First-principles data

triclinic Ag1 F6 Sn1 (#2), (001) plane strained biaxially by -1.5% / DFT-LDA / average volume per atom 13 Å3/atom; vs lab value: unstrained Ag1 F6 Sn1 (P-1): volume = 14.73 Å³/atom (diffraction)
orthorhombic Cr1 O4 Pb1 (#65), (001) plane strained biaxially by -1% / SevenNet-l3i5 (machine-learned potential) / average volume per atom 12 Å3/atom; vs lab value: unstrained Cr1 O4 Pb1 (P21/c): volume = 14.62 Å³/atom (diffraction)
KLi3H8N4 (I-4) / PET-MAD-S 1.6 (machine-learned potential) / average volume per atom 11 Å3/atom
monoclinic ZnSiO3 (zinc metasilicate) (#12), -0.75% [010] uniaxial strain / PW91 / average volume per atom 10 Å3/atom; vs lab value: unstrained ZnSiO3 (C2/c): volume = 11.05 Å³/atom (diffraction)
tetragonal I1 O2 P1 Th2 (#99) / MACE-MPA-0 (machine-learned potential) / average volume per atom 22 Å3/atom
trigonal F3 Li1 Na2 (#164), (0001) plane strained biaxially by +2% / RPBE / average volume per atom 13 Å3/atom
rhombohedral C2 Si1 Ti1 (#160), +3.6% [0001] uniaxial strain / DFT-LDA / average volume per atom 12 Å3/atom
orthorhombic Co4 Pd1 (#63), +3% [100] uniaxial strain / SevenNet-l3i5 (machine-learned potential) / average volume per atom 12 Å3/atom
trigonal Cd1 Hg1 S1 Te1 (#156), (0001) plane strained biaxially by +1.6% / PET-OMat-S+D3(BJ) (machine-learned potential) / average volume per atom 31 Å3/atom
tetragonal Ag1 In1 O1 (#123) / WC / average volume per atom 17 Å3/atom
L10 iron palladium / r²SCAN / average volume per atom 14 Å3/atom
4H-SiC (P63mc), +3% biaxial strain in the (0001) plane / PET-OMat-S (machine-learned potential) / average volume per atom 11 Å3/atom; vs lab value: unstrained SiC (R3m): volume = 10.33 Å³/atom (diffraction)
In2Ga3AlSb6 (P3m1), +0.5% biaxial strain in the (0001) plane / PET-MAD-S 1.6 (machine-learned potential) / average volume per atom 31 Å3/atom
trigonal Ge3 Pb2 Si1 (#156) / SevenNet-l3i5 (machine-learned potential) / average volume per atom 29 Å3/atom
PdCdSi (Fmmm), at 1.5 GPa / GGA-PBEsol / average volume per atom 16 Å3/atom
CdZn3S2Se2 (P3m1) / Stillinger-Weber (force field) / average volume per atom 22 Å3/atom
trigonal Al3 B3 N5 P1 (#156), at 2 GPa / DFT-LDA / average volume per atom 9 Å3/atom
orthorhombic Ge1 Hf2 O8 Sn1 (#71), (001) plane strained biaxially by -0.8% / r²SCAN+rVV10 / average volume per atom 11 Å3/atom
orthorhombic Ge1 O8 Ti3 (#65), (010) plane strained biaxially by -1.2% / GFN1-xTB (tight binding) / average volume per atom 9 Å3/atom
Y3C2Br (P-3m1), -0.75% biaxial strain in the (0001) plane / DFT-LDA / average volume per atom 18 Å3/atom
tetragonal Co2 Fe1 In1 (#123) / GGA-PBE / average volume per atom 13 Å3/atom; vs lab value: Co2 Fe1 In1 (Fm-3m): volume = 11.67 Å³/atom (diffraction)
monoclinic Ge1 Ni2 Si1 (#11) / GGA-PBEsol / average volume per atom 13 Å3/atom
monoclinic Ge1 Mg2 O4 Sn1 (#8) / rev-vdW-DF2 / average volume per atom 13 Å3/atom
HgSnS2 (P-6m2) / rev-vdW-DF2 / average volume per atom 30 Å3/atom
In4SbAs3 (P-43m), +3% biaxial strain in the (001) plane / GGA-PBE / average volume per atom 32 Å3/atom
rhombohedral NiBr2 (nickelous bromide) (#166) / DFT-LDA / average volume per atom 20 Å3/atom; vs lab value: volume = 24.21 Å³/atom (diffraction)
W3Mo (P2/m), +0.75% uniaxial strain along [100] / DFT-LDA / average volume per atom 15 Å3/atom
monoclinic C4 Nb1 Ta2 Ti1 (#12), -1% [100] uniaxial strain / PET-MAD-S 1.6 (machine-learned potential) / average volume per atom 11 Å3/atom
fcc Ir (Fm-3m) / GFN1-xTB (tight binding) / average volume per atom 15 Å3/atom; vs lab value: volume = 14.15 Å³/atom (diffraction)
hexagonal gallium monotelluride / PBE+D3 / average volume per atom 31 Å3/atom; vs lab value: GaTe (C2/m): volume = 29.94 Å³/atom (diffraction)
B1 titanium(IV) carbide, (001) plane strained biaxially by +1.5% / MEAM (force field) / average volume per atom 11 Å3/atom; vs lab value: unstrained TiC (Fm-3m): volume = 10.13 Å³/atom (diffraction)
orthorhombic Fe1 Ge1 Mg1 O4 (#62) / PBE+U / average volume per atom 12 Å3/atom